Crystal & Space group & System & experiment & Functional & Remark & Result \\
\hline
zinc-blende BeS & - & - & - & r²SCAN+D4 & - & mean electronic relative permittivity 4.965; long-wavelength refractive index (mean over directions) 2.228; birefringence (extraordinary less ordinary index) 0.000 \\
BiAsSe$_{3}$ & No. 160 & - & - & TASK & - & hole mass (harmonic mean over directions) 0.489 m_e \\
La$_{4}$N$_{2}$Se$_{3}$ & No. 15 & - & - & hybrid DFT (HSE06) & - & formation energy -2.04 eV/atom \\
Si$_{4}$C$_{3}$Ge & No. 215 & +1.5% isotropic strain within the (001) plane & - & DFT (r2SCAN) & - & energy relative to the unstrained cell 5.618 meV/atom; mean in-plane stress, positive in tension 4.663 GPa \\
beta-V$_{2}$O$_{5}$ & No. 11 & - & - & HSE06+D3(BJ) & - & lowest optical phonon at the zone centre (negative if imaginary) 93.77 cm⁻¹ \\
ordered Mg$_{0.5}$Hg$_{0.5}$S & No. 122 & - & - & PBEsol+D3(BJ) & - & volume 23.5 Å³/atom \\
BiSb$_{3}$SeTe$_{5}$ & No. 6 & with the lattice vectors of InSb$_{3}$SeTe$_{5}$ & - & r²SCAN+D3(BJ) & without LO-TO splitting & highest zone-center phonon 176 cm-1 \\
Mn$_{3}$Rh & No. 221 & +2.25% biaxial strain in (001), no Poisson relaxation & - & DFT (PBEsol) & doubtful & magnetic moment 0.35 μB/atom \\
baddeleyite-type HfO$_{2}$ & - & shear strain of +2.25% between the [001] and [010] directions & unstrained HfO2 (monoclinic, P21/c): smallest direct gap 5.61 eV (powder, 300 K, diffuse reflectance) & DFT (r2SCAN) & - & calculated smallest direct gap 4.671 eV \\
ordered Mg$_{0.75}$Cd$_{0.25}$O & No. 12 & - & - & DD-r²SCANH & - & calculated band gap 5.46 eV \\
ordered CdTe$_{0.75}$S$_{0.25}$ & No. 215 & - & - & WC & - & calculated band gap 0.42 eV \\
CdHg$_{3}$Zn$_{4}$Te$_{8}$ & No. 156 & - & - & DFT-LDA & doubtful: it includes the strain energy of another functional's geometry & formation energy -0.24 eV/atom \\
Cu$_{8}$Ge & No. 139 & - & - & DFT (r2SCAN) & - & volume 11.8 Å³/atom \\
TiRuPtCu & No. 47 & - & - & SCAN+rVV10 & - & formation energy -0.62 eV/atom \\
LiTi2C & R3m & - & - & rMS-RPBEl & - & density of states within about 0.2 eV of the Fermi level 0.883 states/eV per atom; mean Fermi velocity 1.960 10⁵ m/s \\
HfV$_{2}$Pd$_{2}$ & No. 63 & - & - & DFT (PBEsol) & - & formation energy -0.27 eV/atom \\
Hg3AsClI2 & #6 & - & - & DFT (PBEsol) & - & bulk modulus 16 GPa \\
Y4AlGaSi4 & C2/m & - & - & AM05 & - & calculated band gap 0.00 eV \\
ordered HgS$_{0.75}$Se$_{0.25}$ & No. 139 & - & - & hybrid DFT (HSE06) & without LO-TO splitting & highest zone-center phonon 232 cm-1 \\
ordered YTe$_{0.5}$S$_{0.5}$ & No. 160 & - & - & hybrid DFT (HSE06) & - & formation energy -1.92 eV/atom \\
YTi$_{2}$TaO$_{8}$ & No. 119 & - & - & DFT (r2SCAN) & - & density 5.512 g/cm³; mean distance to the nearest neighbour 1.860 Å; lattice constant a 6.858 Å; lattice constant c 6.322 Å; mean distance from the Y site to its 8 nearest neighbours 2.354 Å \\
Ru$_{2}$SiP & No. 123 & - & - & vdW-DF2 & - & formation energy -0.04 eV/atom \\
CaIrNiSi$_{2}$ & No. 119 & - & - & DFT (PBEsol) & - & volume 15.7 Å³/atom \\
ZrNi$_{6}$Al & No. 123 & - & - & DFT (PBEsol) & - & density of states within about 0.2 eV of the Fermi level 0.731 states/eV per atom; shear modulus (Hill average) 89.14 GPa; Young's modulus (Hill average) 232.5 GPa; elastic constant C11 278.5 GPa; elastic constant C12 150.9 GPa; elastic constant C13 164.7 GPa \\